[HISS] CdMg4S6Zn (space group P2/m): computed largest gap near E_F = 2.984 eV, computed HOMO-LUMO energy gap ΔE_HL = 2.984 eV
[r2SCAN] LaMg2Pt2 (space group Fmmm): volume per atom = 21.1 A^3/atom
[HISS] TaMoSe4 (space group Pmma), sheet, 4 layers: computed bandgap energy = 0.00 eV
[PBEsol] LiMnO2 (lithium manganese(III) oxide) (space group Fddd): maximum local spin moment = 3.158 μB [experimental value: LiMnO2 (Pmmn): ordered moment = 3.69 μB (for Mn, 11 K, neutron powder diffraction)]
[MS2] ScAl2Si2 (space group P-3m1): DOS within ~0.2 eV of E_F = 0.349 states/eV per atom
[r2SCAN] Ca2Pd2Si (space group Fdd2), substitutional tantalum on the calcium site, 1 in 12: ΔE_sub = 3.41 eV
[optB88-vdW] Al2NiPt3 (space group C2/m), substitutional iridium on the platinum site (next to 6 Al, 2 Ni and 4 Pt), 1 in 18: DOS within ~0.4 eV of E_F = 0.449 states/eV per atom
[r2SCAN] CsLiCdO2 (space group P-1), (010) surface, 22.5 Å film: γ_surf = 0.57 J m-2